According to mTASK, rhombohedral ordered InAs0.2Sb0.8 [R3m] has a density of states within about 0.2 eV of the Fermi level of 0.023 states/eV per atom. At the PET-MAD-S 1.6 (machine-learned potential) level, Sn7C [P-43m] shows a lowest optical phonon at the zone centre (negative if imaginary) of 50.51 cm⁻¹. According to r²SCAN, Sc2IrCu [Fm-3m] (+2.4% biaxial strain in the (110) plane) (remark: without LO-TO splitting) has a highest zone-center phonon of 270 cm-1. According to PET-MAD-S 1.6 (machine-learned potential), cubic TiRhCoZn [F-43m] (under 20 GPa) (remark: without LO-TO splitting) has a highest zone-center phonon of 311 cm-1. According to HSE06, tetragonal Hf2Nb2Cu [I4/mmm] has a density of states within about 0.2 eV of the Fermi level of 0.757 states/eV per atom. According to PET-OMat-S (machine-learned potential), tetragonal Fe4Sn3 [I4/mmm] has a formation energy of 0.13 eV/atom. At the r²SCAN level, orthorhombic AlB4N5 [Imm2] (under 6 GPa) shows a longest distance from Al to its first shell of neighbours of 1.820 Å and a change in volume of -1.718 %. According to r2SCAN+D3(BJ), MgLa2TiO6 [C2/m] (+2.4% uniaxial strain along [001]) (remark: without LO-TO splitting) has a highest zone-center phonon of 724 cm-1. As measured, unstrained MgLa2TiO6 (P21/c) has a highest zone-centre phonon of 722.2 cm⁻¹ (powder, Raman).